r2SCAN meta-GGA gives rorisite (CaClF) a computed minimum direct band gap of 6.305 eV.
GW (G0W0@PBE) gives BGaP<sub>2</sub> (P3m1) a computed minimum direct band gap of 1.791 eV.
RPBE predicts that gallium aluminum phosphide (Ga<sub>2</sub>AlP<sub>3</sub>) (I-4m2) has a computed minimum direct band gap of 1.896 eV.
DFT (PBE) gives cubic gallium(III) phosphide a computed minimum direct band gap of 1.890 eV. In the lab, it shows a smallest direct gap of 2.74 eV (approximate).
DFT (PBE) gives ferroelectric sodium nitrite a computed minimum direct band gap of 2.623 eV. As measured, it has an optical gap of 3.14 eV (single crystal, 298 K, approximate, optical absorption edge).
DFT (PBEsol) predicts that rock-salt sodium iodide has a computed minimum direct band gap of 3.603 eV. Experiment gives it an optical gap of 5.6 eV (lowest absorption peak).
r2SCAN meta-GGA predicts that MgB2C2 (P-3m1) has a computed minimum direct band gap of 3.495 eV.
DFT-LDA predicts that Bi<sub>2</sub>ClLuO<sub>4</sub> (P4/mmm) has a computed minimum direct band gap of 1.467 eV.
SCAN predicts that ordered Ge<sub>0.5</sub>Si<sub>0.5</sub>C (R3m) (under biaxial strain of +2.4% in the (0001) plane) has a computed minimum direct band gap of 2.146 eV.
HSE03 gives Al2NP (Pmc21) (on the lattice of Ga2NP) a computed minimum direct band gap of 1.233 eV.
PBE0@PBE predicts that ordered Mg<sub>0.5</sub>Cd<sub>0.5</sub>Se (R-3m) has a computed minimum direct band gap of 2.300 eV.
DFT (PBEsol) predicts that BN (boron nitride) (F-43m) ([110] axis strained by +2.4%, remaining dimensions unchanged) has a computed minimum direct band gap of 8.360 eV. As measured, BN (hexagonal (layered), P63/mmc) has a smallest direct gap of 6.42 eV (film, 300 K, photocurrent excitation spectroscopy).
HSE06@PBE predicts that AlN (aluminum nitride) (F-43m) has a computed minimum direct band gap of 5.507 eV. In the lab, AlN (F-43m) shows a smallest direct gap of 5.93 eV (film, spectroscopic ellipsometry).
DFT (PBEsol) gives AgCNO (R3m) a computed minimum direct band gap of 1.698 eV.
RPBE gives KTaO3 (Pm-3m) (-2.4% biaxial strain in the (001) plane) a computed minimum direct band gap of 2.942 eV. Experiment gives unstrained KTaO3 (Pm-3m) a smallest direct gap of 4.35 eV (single crystal, spectroscopic ellipsometry).
DFT (PBEsol) predicts that zinc-blende ZnO (under biaxial strain of +2% in the (001) plane) has a computed minimum direct band gap of 0.526 eV. When unstrained ZnO (zinc blende, F-43m) is measured, the band gap is 3.27 eV.
GW (G0W0@PBE) predicts that CNNaO (R3m) has a computed minimum direct band gap of 7.903 eV.
GW (G0W0@PBE) gives zinc-blende indium(III) phosphide (-1% strain applied along the [111] axis) a computed minimum direct band gap of 1.277 eV. Measurements on unstrained InP (sphalerite, F-43m) find a band gap of 1.35 eV (at Γ).
HSE06 hybrid DFT predicts that half-Heusler PdSbSc (under an applied pressure of 6 GPa) has a computed minimum direct band gap of 1.631 eV.
GW (G0W0@PBE) gives bromellite (beryllia) (under an applied pressure of 3 GPa) a computed minimum direct band gap of 10.54 eV. In the lab, BeO (P63mc) at ambient pressure shows a band gap of 10.5 eV.
r2SCANh gives barium magnesium phosphide (BaMg<sub>2</sub>P<sub>2</sub>) (P-3m1) a computed minimum direct band gap of 2.639 eV.
DFT-LDA predicts that ordered In<sub>0.5</sub>Ga<sub>0.5</sub>N (P3m1) (-3% biaxial strain parallel to (0001), zero out-of-plane strain) has a computed minimum direct band gap of 0.596 eV. In the lab, In0.5Ga0.5N (alloy, wurtzite, P63mc) shows a band gap of 1.75 eV (film, 295 K, optical absorption).
DFT-LDA gives rhombohedral potassium niobium oxide a computed minimum direct band gap of 2.978 eV.
r2SCAN meta-GGA predicts that Li3Sb (Fm-3m) (-1.6% biaxial strain in the (001) plane) (remark: doubtful) has a computed minimum direct band gap of 3.028 eV. Experiment gives Li3Sb (Fm-3m) a smallest direct gap of 3.1 eV (film, optical).
GW (G0W0@PBEsol) gives cubic strontium fluoride (under biaxial strain of -1.5% in the (110) plane) a computed minimum direct band gap of 10.40 eV.
DFT (PBEsol) predicts that cubic potassium bismuthide (under an applied pressure of 1.5 GPa) has a computed minimum direct band gap of 0.555 eV.
HSE06@PBE predicts that KBiS<sub>2</sub> (potassium bismuth sulfide) (R-3m) has a computed minimum direct band gap of 2.458 eV. In experiments on KBiS2 (alloy, Fm-3m), the band gap is 1.23 eV (diffuse reflectance).
GW (G0W0@PBE) predicts that indium aluminum nitride (In<sub>2</sub>AlN<sub>3</sub>) (I-4m2) has a computed minimum direct band gap of 1.119 eV.
HSE06@PBE predicts that Al<sub>2</sub>BSb<sub>3</sub> (I-4m2) has a computed minimum direct band gap of 0.685 eV.
GW (G0W0@PBE) predicts that rock-salt BaSe (Fm-3m) (-3% uniaxial strain along [111]) has a computed minimum direct band gap of 3.196 eV. In experiments on unstrained BaSe (NaCl structure, Fm-3m), the smallest direct gap is 3.66 eV (2 K, at X).
DFT (PBEsol) gives BaCu2Se2 (I4/mmm) (-0.5% biaxial strain in the (001) plane) a computed minimum direct band gap of 0.301 eV. As measured, unstrained BaCu2Se2 (Pnma) has a band gap of 1.63 eV (diffuse reflectance).
GLLB-SC gives delafossite silver indium oxide (R-3m) (under biaxial strain of +1.2% in the (0001) plane) a computed minimum direct band gap of 2.079 eV. Experimentally, unstrained AgInO2 (3-layer polytype, R-3m) has a smallest direct gap of 3.0 eV (powder, diffuse reflectance).